Computed values

L12 Ag3In (Pm-3m); PBE; mean magnitude of the group velocity on the Fermi surface: 11.82 10⁵ m/s; modulus of rigidity (Hill average): 20.59 GPa; Young's modulus E in the Hill approximation: 56.91 GPa; elastic stiffness c11: 92.45 GPa; elastic stiffness c12: 74.09 GPa; elastic stiffness c44: 35.05 GPa [expt.: Ag3In (alloy, P63/mmc): Young's modulus = 82.3 GPa (303 K, nanoindentation)]
CoNiGeSi (P4mm, tetragonal); PBEsol; mean magnitude of the group velocity on the Fermi surface: 3.425 10⁵ m/s
CaCuOS (Pmmm, orthorhombic); PBEsol; mean magnitude of the group velocity on the Fermi surface: 6.113 10⁵ m/s
In2NSb (R3m); r2SCAN (remark: doubtful); mean magnitude of the group velocity on the Fermi surface: 5.130 10⁵ m/s